## La2MoO6 (I-42m)
HSE06 results
calculated lowest direct band-gap energy E_dir: 5.059 eV
experiment: band gap = 3.65 eV (powder, absorption edge from reflection spectrum)

## ordered W0.6Mo0.4 (Fmmm), under uniaxial strain of +1.5% in the [001] direction
r²SCAN results
remark: doubtful
elastic strain energy: 3.953 meV per atom

## L12 YPd3
rev-vdW-DF2 results
V/N: 17.3 Å³/atom
experiment: volume = 16.83 Å³/atom (diffraction)

## ordered LiAl0.5Ga0.5Te2 (Pc)
HSE06 results
calculated electronic band gap: 2.61 eV

## ordered Ga0.5Al0.5P0.25As0.75 (P3m1), under uniaxial strain of +1% in the [0001] direction
LC-ωPBE results
V/N: 21.5 Å³/atom

## CN (Pnnm), at 16 GPa
r²SCAN results
hole effective mass m_h* harmonically averaged over directions: 0.661 m0

## Ca2Lu3ScO8 (Cm)
PBEsol results
conduction-band effective mass: 0.81 m0

## ordered Ta0.5Nb0.5N (Imm2), +1.6% equibiaxial strain in (001)
r²SCAN results
electronic density of states near the Fermi level (within about 0.2 eV): 0.037 states/eV per atom
elastic strain energy: 12.83 meV per atom
mean in-plane stress σ_∥ (positive = tensile): 11.87 GPa

## Zr2WTi2C5 (R-3m), at 16 GPa
r²SCAN results
V/N: 10.7 Å³/atom

## Cd3In (Pm-3m)
r²SCAN results
lattice parameter a: 4.493 Å
crystallographic density D_x: 8.276 g cm⁻³
mean nearest-neighbour distance: 3.177 Å
shortest Cd–neighbor distance in the first coordination shell: 3.177 Å
maximum distance from Cd to its first-shell neighbors: 3.177 Å

## ordered GeSe0.75Te0.25 (Pm), under uniaxial strain of +0.8% in the [010] direction
evGW@r2SCAN results
calculated electronic band gap: 1.03 eV

## Cs4BiAsO5 (Cm), on the lattice of Cs4BiSbO5
r²SCAN results
mean nearest-neighbour distance: 2.311 Å
⟨d⟩ from the As site to its 3 NNs: 1.777 Å